Computed values

compound & symmetry & case & functional & result & observed \\
\hline
Sc3Hf2ZrRu3Ir3 & Imm2 & - & r²SCAN & lattice parameter a 4.569 Å; lattice parameter b 13.70 Å; lattice parameter c 6.449 Å; ρ 12.04 g/cm^3; avg. NN distance r_NN 2.786 Å; shortest Sc nearest-neighbour distance 2.780 Å & - \\
Al6VTa & P4/mmm & - & r²SCAN & lattice parameter a 3.792 Å; lattice parameter c 8.368 Å; ρ 5.434 g/cm^3; avg. NN distance r_NN 2.681 Å & - \\
AuLiH2 & R-3m & - & HSE & lattice parameter a 3.226 Å; lattice parameter c 14.35 Å; ρ 7.930 g/cm^3; avg. NN distance r_NN 1.737 Å & - \\
Rh6CuNiAl4 & I4/mmm & -1.2% biaxial strain in the (001) plane & GGA-PBEsol & lattice parameter a 4.139 Å; lattice parameter c 17.86 Å; ρ 9.198 g/cm^3; avg. NN distance r_NN 2.532 Å; shortest Al nearest-neighbour distance 2.515 Å; maximum distance from Al to its first-shell neighbors 3.070 Å & - \\
ordered Bi2S0.5Te2.5 & Cm & - & r²SCAN+D3(BJ) & lattice parameter a 20.89 Å; lattice parameter b 4.332 Å; lattice parameter c 7.489 Å; ρ 7.436 g/cm^3; avg. NN distance r_NN 2.989 Å; interaxial angle β in the conventional cell 97.04 degrees & - \\
Ti3Te4 & R-3 & - & r²SCAN & lattice parameter a 10.77 Å; lattice parameter c 12.03 Å; ρ 5.391 g/cm^3; avg. NN distance r_NN 2.712 Å; shortest Te nearest-neighbour distance 2.707 Å; maximum distance from Te to its first-shell neighbors 2.888 Å & - \\
Cd6S5Se & R3m & - & r²SCAN & lattice parameter a 4.191 Å; lattice parameter c 61.55 Å; ρ 4.861 g/cm^3; avg. NN distance r_NN 2.556 Å; shortest Se nearest-neighbour distance 2.621 Å; maximum distance from Se to its first-shell neighbors 2.655 Å & - \\
AgGe2Te3 & C2/c & ε_biax = -1% in the (010) plane & r²SCAN & lattice parameter a 7.162 Å; lattice parameter b 12.61 Å; lattice parameter c 7.148 Å; ρ 6.947 g/cm^3; avg. NN distance r_NN 2.892 Å; shortest Ge nearest-neighbour distance 2.871 Å & - \\
C5H5Cl3Ti & P21/m & at 1 GPa & r²SCAN+D3(BJ) & lattice parameter a 6.289 Å; lattice parameter b 10.19 Å; lattice parameter c 6.388 Å; ρ 1.989 g/cm^3; avg. NN distance r_NN 1.406 Å; shortest Ti nearest-neighbour distance 2.223 Å & C5H5Cl3Ti (P21/m): a = 6.589, b = 10.395, c = 6.69 Å (296 K, X-ray diffraction, on the paper's own axes) \\
Pt9AuSn2 & P4/mmm & - & r²SCAN & lattice parameter a 4.002 Å; lattice parameter c 12.09 Å; ρ 18.78 g/cm^3; avg. NN distance r_NN 2.804 Å; shortest Sn nearest-neighbour distance 2.786 Å; maximum distance from Sn to its first-shell neighbors 2.886 Å & - \\
SrAg4Sn & F-43m & - & GGA-PBEsol & lattice parameter a 7.917 Å; ρ 8.537 g/cm^3; avg. NN distance r_NN 2.959 Å & - \\
NbTaK2O6 & Imm2 & - & HSE & lattice parameter a 5.672 Å; lattice parameter b 7.937 Å; lattice parameter c 5.687 Å; ρ 5.812 g/cm^3; avg. NN distance r_NN 2.085 Å & - \\
LaAgRb2Cl6 & Fm-3m & - & r²SCAN & lattice parameter a 10.90 Å; ρ 3.235 g/cm^3; avg. NN distance r_NN 2.933 Å; shortest Ag nearest-neighbour distance 2.695 Å; maximum distance from Ag to its first-shell neighbors 2.695 Å & - \\
GaPtV & Cmcm & - & GGA-PBEsol & lattice parameter a 4.329 Å; lattice parameter b 7.536 Å; lattice parameter c 5.239 Å; ρ 12.27 g/cm^3; avg. NN distance r_NN 2.543 Å; shortest Pt nearest-neighbour distance 2.504 Å & - \\
NbZrSi2As2 & P4mm & - & GGA-PBEsol & lattice parameter a 3.519 Å; lattice parameter c 8.094 Å; ρ 6.462 g/cm^3; avg. NN distance r_NN 2.635 Å & - \\
Si9C7 & R3m & at 2 GPa & r²SCAN+rVV10 & lattice parameter a 2.810 Å; lattice parameter c 78.82 Å; ρ 3.114 g/cm^3; avg. NN distance r_NN 1.873 Å; shortest Si nearest-neighbour distance 1.766 Å; maximum distance from Si to its first-shell neighbors 2.977 Å & - \\